When Hf2GaSb3 (P-4m2) at ambient pressure is measured, a = 3.898, c = 8.627 Å (X-ray powder diffraction). At the DFT-r2SCAN level, Hf2GaSb3 [P-4m2] (at 6 GPa) shows an a of 3.839 Å, a cell length c of 8.541 Å, a crystallographic density D_x of 10.45 g/cm3, an average nearest-neighbor distance of 2.851 Å, a distance from hafnium to the closest atom in its first coordination shell of 2.920 Å and a longest Hf–neighbour distance in the first coordination sphere of 3.027 Å.
At the DFT-HSE06 level, niggliite (PtSn) (+1.6% biaxial strain in the (11-20) plane) shows a density of states N(E) averaged over approximately E_F ± 0.2 eV of 0.306 states/eV per atom, an average Fermi velocity of 12.17 10⁵ m/s, an energy difference ΔE with respect to the unstrained lattice of 5.596 meV atom⁻¹ and a mean biaxial stress (tension positive) of 2.801 GPa.
According to optB88-vdW, Sn3Ge2C [I-4m2] (-2% uniaxial strain along [001]) has a calculated energy band gap of 0.00 eV.
According to DFT (LDA), Ca6SSe5 [C2/m] has an orientationally averaged effective hole mass (harmonic average) of 0.369 m_e.
According to PET-MAD-S 1.6 (machine-learned potential), Ca4PoTe3 [Pm-3m] has an isotropic aggregate V_S of 2.350 km/s and a θ_D from the mean sound velocity of 241.4 K.
According to optB88-vdW, Si6GeCSn4 [C2] (+2.4% biaxial strain in the (001) plane, other dimensions held) has a density of states N(E) averaged over approximately E_F ± 0.4 eV of 0.149 states/eV per atom.
According to DFT-r2SCAN, BaAgAuTe2 [Cmme] has a formation energy of -0.84 eV atom⁻¹.
At the rVV10 level, ZnSn3O4 [Pmm2] shows a bulk modulus B_0 of 32 GPa.
According to r2SCAN+D3(BJ), bismuth selenochloride (BiSeCl) [P3m1] has a lowest zone-center optical phonon frequency (negative if imaginary) of 93.46 cm⁻¹.
At the DFT-HSE06 level, Na2CuGaF6 [C2/m] shows a calculated lowest direct bandgap of 4.402 eV.
At the MACE-MPA-0 (machine-learned potential) level, Ag2HgSnS4 [I-42m] (-1% uniaxial strain along [001]) shows an energy difference ΔE with respect to the unstrained lattice of 0.154 meV atom⁻¹ and a uniaxial stress (tension positive) of -0.183 GPa.
At the DFT-r2SCAN level, Li2MgBr4 [Cmmm] (+1.5% shear strain between [100] and [001]) (remark: without LO-TO splitting) shows a highest optical phonon frequency at Γ of 340 cm⁻¹.
At the PET-OMat-S (machine-learned potential) level, Nb3Pd [Pm-3n] shows a V/N of 17.6 A^3/atom.
Experiment gives unstrained MgTe (F-43m) a band gap of 3.5 eV (quoted in the Experimental column of Table 1). According to DFT-HSE06, MgTe [F-43m] (-1% uniaxial strain along [110]) has a calculated lowest direct bandgap of 3.226 eV.
According to DFT-HSE06, B11 TiAu (+2.4% uniaxial strain along [001], other dimensions held) has a lowest zone-center optical phonon frequency (negative if imaginary) of 98.39 cm⁻¹.
According to DFT-PBEsol, Rb2PtS2 [Immm] (remark: without LO-TO splitting) has a highest optical phonon frequency at Γ of 349 cm⁻¹.